Simulation summary

| crystal | symmetry | case | experiment | method | remark | result |
|---|---|---|---|---|---|---|
| clean (111) facet of Cu | - | RuO4 adsorbed on a full inhibitor layer of benzotriazole (bound by benzotriazole → C6H4N3* + ½ H2; 4.7 per nm²), less one molecule per cell,, lateral cell area: 1.48 nm² | - | rev-vdW-DF2//r²SCAN+rVV10 | not checked against measurements; it binds more strongly between the inhibitors; the adsorbed precursor is ionized, so this holds only at about one per cell | adsorption energy of the intact molecule, negative when bound -0.53 eV |
| atomic Si adsorbed on the Ru/Si-terminated (211) facet of RuSi (structure type CsCl) | - | bulk-terminated surface | - | PBEsol | not checked against measurements; this ideal face wouldn't be stable in equilibrium | effective formation energy at 300 °C relative to the stoichiometric bulk crystal -0.71 eV |
| amorphous SiO2 surface with an OH density of 4.1 nm⁻² | - | reaction [C5H15N2Si]* + Ru(tmm)(CO)3 → [C5H15N2Si]Ru(tmm)(CO)2* + CO (Ru(tmm)(CO)3 = tricarbonyl(trimethylenemethane)ruthenium) at a full inhibitor layer of tris(dimethylamino)(methyl)silane (bound by SiMe(NMe2)3 + H* → SiC5H15N2* + C2H7N; 1.4 per nm²), lateral cell area: 1.45 nm² | - | optB88-vdW//r²SCAN+rVV10 | not checked against measurements; an unconfirmed saddle; one patch of a glass that a learned potential made; the slab has a lower form | saddle-point energy relative to the isolated reactants 1.16 eV; activation barrier relative to the adsorbed state 2.01 eV |
| ZnO (zinc oxide) | - | v_Zn center, charge +1, spin 3/2, about C3v symmetry, nucleus: O with 3 Zn at 2.00 to 2.01 Å, with the most spin, mean of 3 alike | - | HSE06 | - | isotropic ¹⁷O HFCC -17.7 MHz; A_dip(¹⁷O) (A∥ = A_iso + 2A_dip) -41.2 MHz; oxygen-17 quadrupole coupling constant (QCC) -13.1 MHz; asymmetry parameter of the electric-field-gradient (EFG) tensor 0.00; integrated spin magnetization in the atom's Voronoi volume 0.845 electrons; s contribution to the site's PAW-sphere spin magnetisation 0.013 electrons |
| RhAl (rhodium aluminide) | Pm-3m | suspended (111)-oriented film, 0.77 nm in thickness,, 9 atomic layers, symmetric Al termination | - | RPBE on rescaled r²SCAN geometries | - | Fermi-level DOS per atom 0.302 states/(eV atom) |
| polar orthorhombic (Pca21) ZrO2 with Sn on 3.12% of the cation sites and uncompensated vacancies on 1.56% of the O sites | - | stress-free, one quasi-random Zr31SnO63 cell | - | r²SCAN+rVV10 | - | mass density 6.040 g/cc; effective phonon frequency of the polar modes 302 1/cm |
| wurtzite AlN | P63mc | Zr on Al's site next to interstitial H, in its lowest form at each charge | - | r2SCAN | not checked against measurements | relaxation volume in charge state -1 with the Fermi level at the valence band maximum 13.3 Å^3; defect relaxation volume in charge state -1 at EF = E_CBM 6.6 Å^3; change in formation energy per unit tensile biaxial strain in the (001) plane for charge state -1 with the Fermi level at the valence band maximum -424 meV/%; strain derivative of the defect formation energy for uniaxial stress along [100] (tensile strain positive), charge state -1, EF at the VBM, minimum over defect orientations -159 meV/%; maximum strain derivative of the defect formation energy over orientations, uniaxial tension along [100], charge state -1, Fermi level at the VBM -137 meV/% |
| perovskite SrTiO3 with 2 Y for Sr and 1 Sr vacancy in 4 formula units | - | lowest arrangement found, stress-free, space group Pm, pseudocubic axes a ≤ b ≤ c | - | PBEsol | the same calculation in PBEsol on the r2SCAN+rVV10 structure missed its lab check | high-frequency dielectric constant along a 5.76; high-frequency dielectric constant along b 5.83; clamped-ion dielectric constant in the c direction 6.14 |
| gas-phase reaction Ti(NEtMe)4 → Ti(NHMe)(NEtMe)3 + C2H4 | - | - | - | ωB97M(2)//PBE0-D3(BJ) | not checked against measurements | ΔH(298 K) of reaction 84.1 kJ mol⁻¹ |
| gas-phase dissociative electron attachment e⁻ + In(O)Me → InO + CH3⁻ | - | - | - | ωB97M-V//ωB97X-D3(BJ) | not checked against measurements | thermochemical threshold Eth(0 K) 2.09 eV |
| TiNi2Cu | Pmmn | axes a < c < b | a = 5.067, b = 4.216, c = 4.495 Å (on the paper's own axes) | r2SCAN | - | unit cell dimension a 4.190 Å; cell parameter along the b axis 5.136 Å; c lattice constant 4.384 Å |
| amorphous SiBCN with 8% H (modelled as Si28B24N54C8H10) | - | reaction B-C + H2O → B-OH + H-C of one molecule with one B-C bond, at one 1.55 Å bond picked as typical, with the attacked B bonded to 2 N and 1 C, and the leaving C to 2 B and 2 Si at angles of 99°, 111° and 118° to the bond | - | PBE0-D3(BJ) on r²SCAN+rVV10 geometries | barely checked against measurements; the glass is a bond-switching model; this glass's gap and easiest reactions may be those of defects; probably about 0.2 eV too low, to judge by coupled cluster on molecules | TS energy (relative to the isolated molecule and bare glass) 1.45 eV; activation energy Ea from the lowest-energy pre-reaction state at the bond 2.03 eV |
| diamond cubic Si | Fd-3m | Pt on Si's site, charge +1, spin 1/2, about C3v symmetry, nucleus: Si with 4 Si at 2.35 to 2.37 Å, 7.79 Å from the atom with the most spin, mean of 3 alike | - | DD-PBE0 on HSE06 geometries | - | integrated spin magnetization in the atom's Voronoi volume 0.016 electrons |
| gas-phase dissociation GaMe(dmae) → GaMe + dmae | - | dmae: 2-dimethylaminoethoxo | - | B2GP-PLYP-D3(BJ)//ωB97X-D3(BJ) | not checked against measurements | bond cleavage energy at 0 K 3.03 eV |
| Si-Si bond-breaking attack of OH⁻(aq) on the SiH2(OH)-SiH(SiH3)2 cluster model of silicon | - | microsolvated by 3 additional H2O, c(etchant) = 1 mol/L, direct path without an adduct | - | ωB97M-V/SMD//B3LYP-D4 | this method missed its lab check | electronic energy of the reactant complex relative to the isolated reactants -81.9 kJ mol⁻¹; electronic energy of the first transition state relative to the separated reactants (Si-O forms, Si-Si breaks and H transfer) -10.4 kJ/mol; electronic energy of the intermediate (bond cleaved, new group on the center) relative to the separated reactants -109.5 kJ mol⁻¹; electronic energy of TS2 (H transfer) relative to the separated reactants -79.5 kJ mol⁻¹; relative electronic energy of the product complex (separated reactants set to zero) -164.6 kJ mol⁻¹ |
| amorphous-phase InGaZnO4 | - | O atom (bonded to 2 Ga and 1 Zn; 1.89 Å from the defect) at interstitial H (charge +1; as a hydroxyl; nearest metals Zn at 2.4 Å, Zn at 2.5 Å, Zn at 2.5 Å, In at 2.7 Å and Ga at 2.9 Å) | - | r2SCAN | such values missed their lab check; a learned potential made the glass | electric quadrupole coupling constant C_Q of the O-17 nucleus 3.57 MHz; EFG tensor asymmetry 0.17 |